Simulation summary

## Zn2FeWO6 in P1, no. 1
r2SCAN+U results
net moment: 0.0 μB/atom

## CaCeF6 in P4_2/m, no. 84
r²SCAN results
computed band gap: 3.0 eV

## V3O5F in Pc
r2SCAN+U+rVV10 results
energy of formation: -2.6 eV/atom

## Ti6AlGeH2 in Fm-3m, no. 225, double counting: fixed, kelvin: 600
PBEsol+DMFT at 600 K with a fixed double counting, paramagnetic results
paramagnet's gap by DMFT: 0.0 eV
mass enhancement by DMFT: 1.3
electronic heat capacity coefficient γ by DMFT, per formula unit: 43.2 mJ/(mol K²)
paramagnet's largest lasting local moment along one axis by DMFT: 0.2 μB
largest instantaneous local moment along one axis by DMFT: 1.64 μB

## WNi4Os3 in P-6m2, no. 187
r²SCAN results
largest atomic moment: 0.51 μB
magnetisation: 0.23 T
size of the spin polarisation at Fermi level: 50 %
lead of parallel spins over the best other order: 8 meV per magnetic atom

## W6CoP2 in P-4m2, no. 115
r²SCAN results
density: 15.49 g/cm³
energy above competing phases: 32 meV/atom
cohesive energy: 6.77 eV/atom
states at Fermi level: 0.49 per eV per atom

## NaMn2AlO6 in C2/m, no. 12
r2SCAN+rVV10 results
density: 3.70 g/cm³
energy above competing phases: 11 meV/atom
cohesive energy: 5.30 eV/atom

## AgPa(BO3)2 in R-3, no. 148
r2SCANh results
volume: 13 Å³/atom

## Ca2FeIrO6 double perovskite
r²SCAN results
spin polarisation of a current along its best direction: 0.0 %
largest altermagnetic splitting: 0.00 eV
mean altermagnetic splitting: 0.000 eV

## NiMn2Cl6 in Pnnm
r2SCAN+U results
energy above competing phases: 36 meV/atom

## Pd6Si2B in P-62m, no. 189
r²SCAN results
net moment: 0.0 μB/atom

## Ti4Fe3Pd in Im-3m, no. 229
r²SCAN results
largest atomic moment: 1.96 μB
magnetisation: 0.12 T
size of the spin polarisation at Fermi level: 28 %

## cubic perovskite KMgF3 in Pm-3m
GGA-PBE results
energy of formation: -3.3 eV/atom

## CsAu2P in P4/nmm, no. 129
HSE results
computed least direct gap: 0.81 eV

## Cu2MnF6 in P2_1/c, no. 14
r2SCAN+U results
density: 4.59 g/cm³
energy above competing phases: 7 meV/atom

## Zr2Mn3Co3Ir2 in R-3m, no. 166
r²SCAN results
largest atomic moment: 3.83 μB
magnetisation: 1.18 T
size of the spin polarisation at Fermi level: 47 %
lead of parallel spins over the best other order: 56 meV per magnetic atom

## RhTe in P6_3/mmc, no. 194
r²SCAN results
energy of formation: -0.3 eV/atom

## BaSe in P6_3/mmc, no. 194
r2SCAN+rVV10 results
computed band gap: 2.6 eV
experimental value: BaSe (Fm-3m): band gap = 3.6 eV

## MnFeGaO4 in Cm, no. 8
r2SCAN+U results
largest atomic moment: 4.13 μB
magnetisation: 0.00 T
lead of parallel spins over the best other order: -123 meV per magnetic atom
experimental value: MnFeGaO4 (spinel, Fd-3m): saturation moment per atom = 0.119 μB (quenched)

## BeCO3 in C222_1, no. 20
r2SCAN0 results
computed band gap: 8.5 eV

## RhHgPb in P4/mbm, no. 127
PBEsol, Reuss's bound at 300 K results
Reuss bulk modulus at 300 K by PBEsol: 92 GPa

## Nb9Se in P2_1/m, no. 11
r²SCAN results
density: 8.45 g/cm³
energy above competing phases: 24 meV/atom
cohesive energy: 6.20 eV/atom
states at Fermi level: 0.89 per eV per atom

## CsAuClF2 in I4/mmm, no. 139
r²SCAN results
volume: 26 Å³/atom

## BOF in Pmn2_1, no. 31
HSE results
computed least direct gap: 11.15 eV